crystal & symmetry & case & functional & remark & result & experiment \\
\hline
PdNiSi$_{4}$ & R$\bar{3}$m & (11$\bar{2}$0) surface, 5.9 Å slab & GGA-PBEsol & - & WF 5.04 eV & - \\
NiH & - & (001)-cut slab, approximately 7 Å thick, with Co on the outermost Ni sites & AM05 & - & average DOS within approximately ±0.2 eV of the Fermi level 0.952 states/eV per atom; degree of spin polarisation around E$_{F}$ -68.43 %; largest atomic spin magnetic moment 1.173 μ_B & - \\
In2Al3P4As & R3m & - & LDA & - & calculated lowest direct bandgap 1.660 eV & - \\
Sc$_{2}$SnO$_{5}$ & - & (001)-cut slab, with a thickness of about 10 Å, orientation given in the ordered crystal's own axes & HSE & - & calculated VBM–CBM gap 4.80 eV & - \\
InSb & - & - & SevenNet-0 (machine-learned potential) & - & mean atomic volume 36.5 A^3/atom & volume = 33.98 Å³/atom (diffraction) \\
In6PAs5 & P3m1 & Sb substituting for As (site 2 of 5), 1 in 20 & GGA-PBEsol & - & substitution energy 0.43 eV & - \\
GeSi$_{5}$N$_{8}$ & Pm & - & GGA-PBEsol & - & calculated maximum gap around the Fermi energy 3.987 eV; calculated gap between the highest occupied and lowest unoccupied levels 3.987 eV & - \\
YCu$_{2}$Er & Fm$\bar{3}$m & point defect Au$_{\mathrm{Cu}}$, substitution level 1/16 & GGA-PBEsol & doubtful & substitution energy -1.29 eV & - \\
Hg₄SeSTe₂ & Pm & - & SCAN & - & calculated VBM–CBM gap 0.00 eV & - \\
TaW$_{2}$ & Fmmm & (001) surface, 20.3 Å slab & GGA-PBE & - & average DOS within approximately ±0.2 eV of the Fermi level 0.539 states/eV per atom & - \\
LaBiS3 & P3m1 & (11-20) surface, 9.2 Å film & HSE06@PBE & - & calculated lowest direct bandgap 2.742 eV & - \\
MgCdS$_{2}$ & P3m1 & (11$\bar{2}$0) surface, 8.1 Å slab & LDA & - & surface energy 0.58 J m-2 & - \\
Co$_{2}$PtAl & Pmmm & (110) surface, 6.4 Å slab & SevenNet-l3i5 (machine-learned potential) & - & surface energy 1.83 J m-2 & - \\
GaAl & R-3m & (10-10) surface, 10.1 Å film & PBE+D3 & doubtful: it includes the strain energy of another functional's geometry & surface energy 0.80 J m-2 & - \\
Rb$_{2}$MnS$_{2}$ & Ibam & point defect Cu$_{\mathrm{Mn}}$, substitution level 1/6 & r²SCAN & not the ground state & a-axis lattice constant 6.986 Å; lattice constant b 13.31 Å; lattice parameter c 6.357 Å; avg. dopant–NN distance (4 neighbors) 2.378 Å; per-atom volume change ΔV/V$_{0}$ -1.461 % & - \\
AlB2-type MnB2 & P6/mmm & Cl substituting for B, 1 in 16 & GGA-PBE & - & avg. dopant–NN distance (3 neighbors) 2.323 Å; per-atom volume change ΔV/V$_{0}$ 11.79 % & - \\
ZrSn2S6 & C2/m & sheet, 1 layer & rev-vdW-DF2 & - & cleaving energy 0.29 J m-2 & - \\
MnFe$_{2}$Co & P4mm & - & MEAM (force field) & - & mean atomic volume 11.6 A^3/atom & - \\
Cd$_{4}$Se$_{3}$S & P$\bar{4}$3m & point defect Te$_{\mathrm{S}}$, substitution level 1/4 & GGA-PBE & - & calculated maximum gap around the Fermi energy 0.544 eV; calculated gap between the highest occupied and lowest unoccupied levels 0.544 eV & - \\
Al$_{2}$PAs & R3m & (11$\bar{2}$0) surface, 3.9 Å slab & GGA-PBEsol & - & IP 5.85 eV & - \\
B1 LaTe & - & point defect Cl$_{\mathrm{Te}}$, substitution level 1/16 & r²SCAN & - & a-axis lattice constant 6.461 Å; avg. dopant–NN distance (6 neighbors) 3.167 Å; per-atom volume change ΔV/V$_{0}$ -1.372 % & - \\
NbP & I4$_{1}$md & (110) surface, 4.7 Å slab & GGA-PBE & - & WF 4.78 eV & - \\
BiSbSeTe$_{2}$ & C2/m & nanosheet, 1L nanosheet & PBE+D3(BJ) & doubtful & harmonic average of the effective mass of holes over crystal directions 0.783 m_0 & - \\
GeSiN$_{2}$O & Cm & - & GGA-PBEsol & - & minimum interatomic distance 1.632 Å & - \\